formula  symmetry  functional  calculated VBM–CBM gap [eV]  expt.
triclinic Sr7Pa4ZrF44  P1, no. 1  HSE06 hybrid DFT  3.8  -
orthorhombic Ba2PbBi2  Immm, no. 71  HSE06 with spin-orbit coupling  0.0  -
monoclinic Zn16Ti7SnO32  C2, no. 5  r2SCANh  3.8  -
liberite (Li2BeSiO4)  -  HSE06 hybrid DFT  8.0  -
hexagonal Ti2SnN  P63/mmc, no. 194  HSE06 hybrid DFT  0.0  -
monoclinic BaSnO3  C2/c, no. 15  r2SCAN meta-GGA  2.8  BaSnO3 (cubic perovskite, Pm-3m): band gap = 2.99 eV (single crystal, 300 K, optical absorption)
orthorhombic Zn2BeO3  Cmc21, no. 36  G0W0 with spin-orbit coupling  4.7  -
Ba3B6O11F2  P21  HSE06 hybrid DFT  7.2  -